DFT (PBE) predicts that the (11-20) surface of NiFe (space group R-3m, #166) (film 7.5 angstroms in thickness) has a surface energy of 2.23 J/m².
DFT (r2SCAN) gives Pb2TeSe (space group P4/mmm, #123) an energy of mixing from PbTe and PbSe in the Fm-3m structure of 34.91 meV/atom.
DFT (r2SCAN) predicts that SnGeO4 (space group P2, #3) has a mean distance from Ge to its 4 nearest neighbours of 1.749 Å.
DFT (r2SCAN) gives the (010) surface of Sc4AlN5 (space group Immm, #71) (film 8.9 angstroms in thickness) an electron affinity of 3.02 eV.
HSEsol predicts that NbP (space group I4_1md, #109) has a calculated band gap of 0.00 eV. Experimentally, it has a band gap of 0 eV (a metal, no gap).
rev-vdW-DF2 predicts that the (10-10) surface of WN (space group P6_3mc, #186) (film 7.6 angstroms in thickness) has a density of states within about 0.4 eV of the Fermi level of 0.573 states/eV per atom.
DFT-LDA predicts that a neutral vacancy on the Mo sublattice (VMo) in MoB4 (space group Immm, #71) (25-atom supercell, B-rich conditions) (remark: doubtful: it includes the strain energy of another functional's geometry) has a defect formation energy of 4.63 eV.
DFT (PBEsol) predicts that a sheet of Sn2S2TeSe (remark: doubtful) has a work function of 4.95 eV.
DFT (r2SCAN) gives the (11-20) surface of La3ScGe3 (space group P-6m2, #187) (film 11.7 angstroms in thickness) a surface energy of 1.02 J/m².
DFT (PBE) gives a neutral vacancy on the Se sublattice (VSe) in zincblende CdSe (space group F-43m, #216) (32-atom supercell, Se-rich conditions) (remark: doubtful) a defect formation energy of 2.65 eV.
DFT-LDA gives the (010) surface of Ni2GeSi (space group Pmn2_1, #31) (film 10.5 angstroms in thickness) a density of states within about 0.2 eV of the Fermi level of 0.429 states/eV per atom.
rev-vdW-DF2 predicts that the (001) surface of Na3AsS4 (space group P-421c) (18.0 Å film) has an electron affinity of 4.48 eV.
DFT (r2SCAN) predicts that Al12SbP3As8 (space group Cm) (remark: doubtful: it includes the strain energy of another functional's geometry) has an energy of mixing from Al3PAs2 and Al3SbAs2 in the Imm2 structure of 7.043 meV/atom.
rev-vdW-DF2 gives the (110) surface of Hf3CN2 (space group I4/mmm, #139) (film 9.2 angstroms in thickness) a density of states within about 0.2 eV of the Fermi level of 0.195 states/eV per atom.
DFT (PBE) gives a (010) film of CsRbAu2Se2 (around 11 Å in thickness, indices relative to the ordered structure's axes) an ionization potential of 4.03 eV.
DFT (PBEsol) predicts that alpha-Sn (space group Fd-3m, #227) has a volume of 35.1 Å³ per atom. In experiments on Sn (Fd-3m), the volume is 34.19 Å³/atom (diffraction).